Calculated properties

YScSi₂O₇ (space group C2), +2.4% biaxial strain in the (001) plane
functional: DFT (r2SCAN)
theoretical smallest direct gap: 5.206 eV

Ga₂NP (space group P6̄m2)
functional: PBE+D3(BJ)
formation energy: 0.43 eV/atom

L10 CoPt
functional: DFT-PBE
magnetic moment: 1.09 μB/atom
measured: net moment = 1.2 μB/atom

Pb₂NbSnO₆ (space group P4/mmm)
functional: DFT-PBEsol
density: 8.914 g/cm³
mean distance to the nearest neighbour: 2.179 Å
lattice constant a: 4.069 Å
lattice constant c: 8.123 Å
mean distance from the Nb site to its 6 nearest neighbours: 2.013 Å

ordered Ga₀.₅Al₀.₅N (space group R3m)
functional: DFT (LDA)
formation energy: -1.26 eV/atom

HfTi₅N₆ (space group C2/m), +0.8% biaxial strain in the (010) plane
functional: RPBE
volume: 10.4 Å³/atom

gamma′-Ni₃Al
functional: MACE-MPA-0 (machine-learned potential)
shear modulus (Hill average): 75.22 GPa
Young's modulus (Hill average): 195.2 GPa
elastic constant C11: 207.8 GPa
elastic constant C12: 136.8 GPa
elastic constant C44: 123.7 GPa
Poisson's ratio (Hill average): 0.297
measured: shear modulus = 77.3 GPa (L1_2), Young's modulus = 200 GPa (L1_2, 298 K), C11 = 223 GPa (single crystal, 300 K), C12 = 148 GPa (L1_2, single crystal, 298 K), C44 = 125 GPa (L1_2, single crystal, 298 K), Poisson's ratio = 0.305 (polycrystal, 298 K)

LaSnAlTiO₆ (space group F4̄3m)
functional: SevenNet-0 (machine-learned potential)
formation energy: -2.78 eV/atom

Be2ZnCd3O6 (space group P1)
functional: DFT-PBEsol
theoretical smallest direct gap: 0.674 eV

TiVC2 (space group R-3m), +1.12% shear strain between [1-100] and [0001]
functional: LDA (VWN)
density of states within about 0.2 eV of the Fermi level: 0.421 states/eV per atom
mean Fermi velocity: 4.023 10⁵ m/s

AuAg₃In₃Ga (space group Amm2), -2% biaxial strain in the (010) plane
functional: DFT-PBE
volume: 20.4 Å³/atom

MgTaSc₂ (space group Pmm2), at 8 GPa
functional: DFT-PBEsol
remark: doubtful: the average over energy may be far from the value at the Fermi level itself, and can even change the other way
density of states within about 0.2 eV of the Fermi level: 1.171 states/eV per atom

KInS₂ (space group R3̄m), +0.75% biaxial strain in the (0001) plane
functional: DFT-PBEsol
electron effective mass: 0.21 m_e

ZrTaN₂ (space group R3̄m), at 6 GPa
functional: DFT-PBEsol
lattice constant a: 3.134 Å
lattice constant c: 15.35 Å
density: 11.46 g/cm³
mean distance to the nearest neighbour: 2.198 Å
mean distance from the Ta site to its 6 nearest neighbours: 2.180 Å

Pb6SeTe5 (space group P2/m), +1.5% shear strain between [100] and [001]
functional: GFN1-xTB (tight binding)
energy relative to the unstrained cell: 2.386 meV/atom
shear stress: 1.750 GPa

Ge3HfO8 (space group P2/m)
functional: GW (G₀W₀@PBE)
theoretical band gap: 3.39 eV

Pt3IrSi4 (space group Pm)
functional: DFT (LDA)
formation energy: -0.75 eV/atom

CrMoO6, sheet
functional: DFT-PBEsol
theoretical band gap: 1.20 eV

Ta₃Ge₂Si₄ (space group Fmm2)
functional: MACE-MPA-0 (machine-learned potential)
volume: 15.2 Å³/atom

FeCoPdAu (space group Pmmm)
functional: DFT-PBEsol
volume: 13.5 Å³/atom

ordered Ge₀.₅Si₀.₅O₂ (space group P312)
functional: LAK
hole mass (harmonic mean over directions): 2.141 m_e

TiO₂ (space group Fm3̄m), on the lattice of HfO2
functional: DFT-PBEsol
theoretical band gap: 0.95 eV
measured: unstrained TiO2 (anatase, I41/amd): band gap = 3.2 eV (bulk)

Ta₆AuAg (space group Pm3̄)
functional: EAM (force field)
shear modulus (Hill average): 51.12 GPa
Young's modulus (Hill average): 139.8 GPa
elastic constant C11: 293.6 GPa
elastic constant C12: 116.2 GPa
elastic constant C44: 34.74 GPa

TiNbCN (space group P3m1)
functional: PET-OMat-S (machine-learned potential)
formation energy: -0.75 eV/atom

L1₂-ordered Pt₃Ag, +1.5% biaxial strain in the (110) plane
functional: EAM (force field)
remark: without LO-TO splitting
highest zone-center phonon: 191 cm-1

Ge₂ZrTiO₈ (space group P2), +0.75% biaxial strain in the (001) plane
functional: MACE-MPA-0+D3(BJ) (machine-learned potential)
energy relative to the unstrained cell: 1.063 meV/atom
mean in-plane stress, positive in tension: 1.923 GPa

YGaAl2N4 (space group Pmm2)
functional: DFT (r2SCAN)
theoretical smallest direct gap: 1.214 eV

WTiO4 (space group Cmmm), +1.5% uniaxial strain along [100]
functional: DFT-PBE
lattice constant a: 6.785 Å
lattice constant b: 6.933 Å
lattice constant c: 2.855 Å
density: 7.311 g/cm³
mean distance to the nearest neighbour: 2.002 Å
shortest distance from W to its first shell of neighbours: 1.990 Å

MnFe₂Ni₅ (space group C222), +2% biaxial strain in the (001) plane
functional: DFT-PBEsol
density of states within about 0.2 eV of the Fermi level: 0.921 states/eV per atom
spin polarisation near the Fermi level: -47.60 %
largest spin moment on one atom: 3.049 μB
energy relative to the unstrained cell: 9.917 meV/atom
mean in-plane stress, positive in tension: 7.116 GPa

MgCu₅O₆ (space group P3m1)
functional: MACE-MPA-0 (machine-learned potential)
bulk modulus: 129 GPa

HfZr₂TiO₈ (space group I4̄2m), -1% biaxial strain in the (110) plane
functional: DFT-PBEsol
theoretical band gap: 3.42 eV

SnSi3O8 (space group Immm), -1% biaxial strain in the (001) plane
functional: DFT-PBE
electron effective mass: 0.35 m_e